Calculated properties

Task: estimate the DFT-PBEsol result for Fe3ZnC (Pm-3m).
Answer: average DOS within approximately ±0.2 eV of the Fermi level 0.689 states/eV per atom, spin polarization P close to the Fermi level -71.70 % and highest spin moment of any atom 1.428 μ_B

Q: What does revPBE give for RuCoB (ruthenium cobalt boride) (Fmmm)?
A: The average DOS within approximately ±0.2 eV of the Fermi level is 0.931 states/eV per atom, the spin polarization P close to the Fermi level is -25.59 % and the highest spin moment of any atom is 1.305 μ_B.

Task: estimate the BLYP result for NbTi3Si2Ge2 (Pmmm).
Answer: average DOS within approximately ±0.2 eV of the Fermi level 0.625 states/eV per atom

Task: estimate the r2SCAN+rVV10 result for VNbCN (R3m) (-2.4% biaxial strain in the (0001) plane).
Answer: average DOS within approximately ±0.2 eV of the Fermi level 0.401 states/eV per atom and Fermi velocity averaged over the Fermi surface 4.902 10⁵ m/s

Q: What does DFT-PBEsol give for BeCo (Pm-3m)?
A: The average DOS within approximately ±0.2 eV of the Fermi level is 0.931 states/eV per atom, the Fermi velocity averaged over the Fermi surface is 3.534 10⁵ m/s, the spin polarization P close to the Fermi level is -51.71 % and the highest spin moment of any atom is 0.393 μ_B.

Q: What does DFT-PBEsol give for HfTiVN3 (hafnium titanium vanadium nitride) (P3m1) (-0.8% biaxial strain in the (11-20) plane) (remark: doubtful)?
A: The average DOS within approximately ±0.2 eV of the Fermi level is 0.504 states/eV per atom.

Q: What does r2SCAN+rVV10 give for Mo4S3 (molybdenum sulfide) (R-3m) (on the lattice of Mo4Se3)?
A: The average DOS within approximately ±0.2 eV of the Fermi level is 0.532 states/eV per atom.

Q: What does DFT-PBE give for Mg4MnO5 (magnesium manganese oxide) (I4/mmm) (+2% biaxial strain in the (001) plane)?
A: The average DOS within approximately ±0.2 eV of the Fermi level is 0.036 states/eV per atom, the spin polarization P close to the Fermi level is 25.51 % and the highest spin moment of any atom is 4.761 μ_B.

Task: estimate the r2SCAN+rVV10 result for Hf2ZrMoN4 (hafnium zirconium molybdenum nitride) (P3m1) (-1% biaxial strain in the (0001) plane).
Answer: average DOS within approximately ±0.2 eV of the Fermi level 0.377 states/eV per atom

Task: estimate the PW91 result for VMo2GeSi5 (I4mm).
Answer: average DOS within approximately ±0.2 eV of the Fermi level 0.282 states/eV per atom

Q: What does DFT-PBEsol give for the Pt-Ni compound PtNi (R-3m) (on the lattice of PtCu)?
A: The average DOS within approximately ±0.2 eV of the Fermi level is 1.531 states/eV per atom, the Fermi velocity averaged over the Fermi surface is 3.236 10⁵ m/s, the spin polarization P close to the Fermi level is -65.92 %, the highest spin moment of any atom is 0.770 μ_B, the free-carrier plasma energy averaged over all directions is 6.855 eV and the bare in-plane plasma frequency ω_p,ab is 7.300 eV.
Measurements on unstrained Ni0.5Pt0.5 (alloy, Fm-3m) find an ordered moment of 0.28 μB (for Ni, magnetic diffuse neutron scattering).

Q: What does DFT-PBEsol give for Ir3Cd3AlAs (iridium cadmium aluminum arsenide) (Pmm2)?
A: The average DOS within approximately ±0.2 eV of the Fermi level is 0.523 states/eV per atom.

Task: estimate the DFT-PBEsol result for ZnAl2CGe (P3m1).
Answer: average DOS within approximately ±0.2 eV of the Fermi level 0.411 states/eV per atom

Q: What does RPBE give for Li2AlGa2As (lithium aluminum gallium arsenide) (P3m1) (+3% biaxial strain in the (10-10) plane, other dimensions held)?
A: The average DOS within approximately ±0.2 eV of the Fermi level is 0.201 states/eV per atom.

Task: estimate the DFT-PBE result for H2TaNbS6 (R3).
Answer: average DOS within approximately ±0.2 eV of the Fermi level 0.238 states/eV per atom

Task: estimate the DFT-PBEsol result for B2 cobalt aluminide (Pm-3m).
Answer: average DOS within approximately ±0.2 eV of the Fermi level 0.406 states/eV per atom, Fermi velocity averaged over the Fermi surface 2.956 10⁵ m/s, Hill shear modulus 118.9 GPa, aggregate Young's modulus Y (VRH) 296.3 GPa, single-crystal elastic constant C11 303.9 GPa and single-crystal elastic constant C12 139.7 GPa
Experimentally, it has a Young's modulus of 294 GPa (B2).

Q: What does DFT-PBEsol give for B2 VMn (+1.8% shear strain between [001] and [110]) (remark: doubtful)?
A: The average DOS within approximately ±0.2 eV of the Fermi level is 0.358 states/eV per atom.

Q: What does DFT-PBE give for L11 PtCu (R-3m) (+0.5% biaxial strain in the (0001) plane) (remark: doubtful)?
A: The average DOS within approximately ±0.2 eV of the Fermi level is 0.449 states/eV per atom.

Task: estimate the revTPSS result for MoAs (P63/mmc).
Answer: average DOS within approximately ±0.2 eV of the Fermi level 0.477 states/eV per atom and Fermi velocity averaged over the Fermi surface 5.529 10⁵ m/s

Q: What does DFT (LDA) give for TaNb2C3 (Immm) (+1% biaxial strain in the (001) plane)?
A: The average DOS within approximately ±0.2 eV of the Fermi level is 0.333 states/eV per atom, the strain energy is 4.596 meV per atom and the avg. in-plane stress (+ = tension) is 6.701 GPa.

Q: What does DFT-PBE give for the Ca-Lu-Zr-Cu compound CaLu2ZrCu4 (R-3m) (+1.5% uniaxial strain along [0001])?
A: The average DOS within approximately ±0.2 eV of the Fermi level is 0.758 states/eV per atom, the strain energy is 0.742 meV per atom and the uniaxial stress σ (positive in tension) is 0.967 GPa.

Task: estimate the LAK result for HfVO4 (hafnium vanadium oxide) (R-3m).
Answer: average DOS within approximately ±0.2 eV of the Fermi level 0.471 states/eV per atom, spin polarization P close to the Fermi level 100 % and highest spin moment of any atom 1.153 μ_B

Q: What does LAK give for PdSb (F-43m)?
A: The average DOS within approximately ±0.2 eV of the Fermi level is 0.772 states/eV per atom, the Fermi velocity averaged over the Fermi surface is 7.710 10⁵ m/s and the total energy with respect to the P63/mmc structure is 248.9 meV per atom.

Task: estimate the WC result for the Mo-Ga compound MoGa4 (Immm) (remark: doubtful).
Answer: average DOS within approximately ±0.2 eV of the Fermi level 0.245 states/eV per atom